Calculated properties

With PBE+D2, we obtain for SnGeSeTe in Pm (at 1.5 GPa) (remark: doubtful: the gap is so narrow that the bands may be crossed or inverted) a calculated minimum direct band gap of 0.482 eV. Calculations on HfSrO3 in Pm-3m (external pressure of 20 GPa) with GW (G0W0@PBE) yield a calculated minimum direct band gap of 5.948 eV. Experiment gives HfSrO3 (Pnma) a band gap of 6.1 eV (film, spectroscopic ellipsometry). Calculations on zinc blende ZnSe in F-43m (under biaxial strain of -3% in the (001) plane) with GGA-PBEsol yield a calculated minimum direct band gap of 1.235 eV. Experimentally, unstrained ZnSe (sphalerite, F-43m) has a band gap of 2.58 eV (at Γ). With PBE0@PBE, we obtain for Ge2SeTe in R-3m a calculated minimum direct band gap of 0.848 eV. Calculations on ZrSiO4 in Cmmm with r²SCAN yield a calculated minimum direct band gap of 1.991 eV. With LDA, we obtain for a sheet of SnGeS2 (+1.5% uniaxial strain in its plane, at right angles to a shortest lattice vector, other dimensions held) a calculated minimum direct band gap of 1.453 eV. Calculations on B2NP in R3m (under biaxial strain of -1% in the (0001) plane) with GFN1-xTB (tight binding) yield a calculated minimum direct band gap of 1.479 eV. With HSE06@PBE, we obtain for ordered Sn0.5GeSi1.5N4 in Pm (-1% [100] uniaxial strain) a calculated minimum direct band gap of 4.078 eV. With GGA-PBEsol, we obtain for a nanosheet of GeSe (+1.5% uniaxial strain along the shortest lattice vector) a calculated minimum direct band gap of 0.865 eV. Calculations on ZnPb2STe2 in P3m1 with GGA-PBE yield a calculated minimum direct band gap of 0.964 eV. With HSE06@PBE, we obtain for CuAu-ordered GaP0.5As0.5 in P-4m2 a calculated minimum direct band gap of 1.927 eV. In the lab, GaP0.5As0.5 (alloy, F-43m) shows a smallest direct gap of 2.04 eV (polycrystal, 1e+17 carriers per cm³, 300 K, electroreflectance). Calculations on 14H-SiC in P3m1 with GGA-PBE yield a calculated minimum direct band gap of 2.910 eV. Experiment gives SiC (cubic, F-43m) a smallest direct gap of 6.0 eV (300 K). With GGA-PBEsol, we obtain for ZrPb2GeO6 in Amm2 a calculated minimum direct band gap of 2.399 eV. With GGA-PBEsol, we obtain for GeC3O8 in C2 a calculated minimum direct band gap of 4.169 eV. With GGA-PBEsol, we obtain for SnSi5C6 in Pm (under biaxial strain of -0.75% in the (001) plane) a calculated minimum direct band gap of 1.044 eV. With r²SCAN, we obtain for rock salt AlN (under biaxial strain of -4.5% in the (110) plane) a calculated minimum direct band gap of 6.957 eV. When AlN (F-43m) is measured, the smallest direct gap is 5.93 eV (film, spectroscopic ellipsometry).